DFT results

Li2NbSbO6 (R3) by PBEsol → calculated Eg^dir 3.046 eV
CrFePtPd (Pmm2) by SevenNet-0 (machine-learned potential) → atomic volume 13.7 Å³/atom
PbSi3C6 (R3m) by LDA (remark: doubtful: it includes the strain energy of another functional's geometry) → E_f 1.01 eV atom⁻¹
YLuSe2F2 (R-3m) by MACE-MPA-0 (machine-learned potential) → atomic volume 21.4 Å³/atom
Ba2ZrTiO6 (Fm-3m) by SCAN → electron band mass 0.67 m0
In2B2AsSb3 (Imm2), at a pressure of 0.5 GPa by r²SCAN → atomic volume 23.2 Å³/atom
HgCd3S2Se2 (P3m1), -1% biaxial strain in the (0001) plane by PBE → calculated Eg^dir 0.248 eV
GaN by PBE → calculated VBM–CBM gap 1.71 eV [measured: band gap = 3.39 eV (wurtzite, 298 K)]
Ge2VSbTe5 (P3m1), (0001)-plane biaxial strain: -2.25% by SCAN → N(E) within ~0.2 eV of EF 0.357 states/eV per atom, DOS spin polarization near EF 81.40 %, maximum spin magnetic moment on a single atom 2.352 Bohr magnetons
CdHgSe2 (P3m1) by HSE06 → calculated VBM–CBM gap 0.58 eV
Pd4GeSi (C2/m), lattice parameters set to Ni4GeSi values by PBE → calculated VBM–CBM gap 0.00 eV
VNbMo2 (P2/m) by PET-OMAD-S (machine-learned potential) (remark: without LO-TO splitting) → ω_max(Γ) 262 1/cm
Nb2S3Te (P3m1) by r²SCAN → calculated VBM–CBM gap 0.00 eV
L21 Ni2MnIn by LDA → N(E) within ~0.2 eV of EF 0.664 states/eV per atom, mean Fermi speed 4.389 10⁵ m/s, DOS spin polarization near EF -30.11 %, maximum spin magnetic moment on a single atom 3.169 Bohr magnetons [measured: ordered moment = 3.7 μB (for Mn, 15 K, XMCD)]
TaMo3S8 (Imm2) by r2SCAN+rVV10 (remark: doubtful: it includes the strain energy of another functional's geometry) → E_f -1.10 eV atom⁻¹
SnZrO3 (P4mm) by LDA → harmonic mean of the directional hole effective masses 0.529 m0
Sr2ZrTiO6 (Amm2), lattice parameters set to Ba2ZrTiO6 values by PBE → electron band mass 0.97 m0
Mg2CdBiCl3 (P4/mmm) by PBE → atomic volume 26.3 Å³/atom
EuIr2P2 (P3221) by PBE+U → atomic volume 18.7 Å³/atom
YIn2Ga9N12 (P1), +3% biaxial strain in the (010) plane by PBE → atomic volume 13.4 Å³/atom
Ag3Pt (Pm-3m), (001)-plane biaxial strain: +2.25%, cell clamped out of plane by r²SCAN → N(E) within ~0.2 eV of EF 0.258 states/eV per atom, mean Fermi speed 9.405 10⁵ m/s, strain-induced change in total energy 13.56 meV/atom, mean in-plane stress (negative in compression) 5.553 GPa
AgMnO2 (P63/mmc), lattice parameters set to AgCoO2 values by PBE → N(E) within ~0.4 eV of EF 0.554 states/eV per atom, DOS spin polarization near EF -64.52 %, maximum spin magnetic moment on a single atom 2.167 Bohr magnetons
cubic Y2O3, (001)-plane biaxial strain: -1% by PET-OMat-S+D3(BJ) (machine-learned potential) → strain-induced change in total energy 2.032 meV/atom, mean in-plane stress (negative in compression) -2.219 GPa
TiMoSe4 (P-3m1) by rev-vdW-DF2 → c-axis resistivity–mean free path product 604.0 10⁻¹⁶ Ω m²